Simulation summary

InScTe3 (space group Cm); PBE+D3(BJ); lattice parameter along the a axis: 7.208 Å; lattice parameter b: 4.169 Å; lattice parameter c: 10.23 Å; density ρ: 6.043 g/cc; avg. NN distance r_NN: 2.876 Å; β angle of the conventional unit cell: 104.2 deg
defect chalcopyrite CdAl2Se4 (space group I-4), Au substituting for Cd, 1 in 5; r2SCAN; lattice parameter along the a axis: 5.842 Å; lattice parameter c: 10.63 Å; average distance from the dopant site to its 4 nearest neighbors: 2.584 Å; relative variation of the volume per atom: -0.498 %
germanium diselenide (space group I-42d), point defect P_Se, 1 in 16; PBE; lattice parameter along the a axis: 5.975 Å; lattice parameter c: 9.723 Å; average distance from the dopant site to its 2 nearest neighbors: 2.353 Å; relative variation of the volume per atom: -1.818 %
CuPt-type As2GaIn, point defect Cd_Ga, 1 in 7; r2SCAN; lattice parameter along the a axis: 4.170 Å; lattice parameter c: 20.64 Å; average distance from the dopant site to its 4 nearest neighbors: 2.640 Å; relative variation of the volume per atom: 1.117 %
InN3ScY (space group P3m1), point defect Ba_Y (site 1 of 2), 1 in 6; PBEsol; lattice parameter along the a axis: 3.346 Å; lattice parameter c: 16.04 Å; average distance from the dopant site to its 6 nearest neighbors: 2.564 Å; relative variation of the volume per atom: 2.495 %
Heusler MnNi2Sn; PBE; lattice parameter along the a axis: 6.059 Å; density ρ: 8.690 g/cc; avg. NN distance r_NN: 2.624 Å; closest atom–atom distance: 2.624 Å; vs expt.: a = 6.06 Å (diffraction)
BiLaOS2, atomically thin sheet; PBE; lattice parameter along the a axis: 4.036 Å; avg. NN distance r_NN: 2.529 Å; z_max − z_min of the atomic positions: 11.23 Å; mean nearest-neighbour (NN) separation for sulfur: 2.692 Å
CNNb2 (space group Pmm2); PBEsol; lattice parameter along the a axis: 2.846 Å; lattice parameter b: 2.984 Å; lattice parameter c: 5.160 Å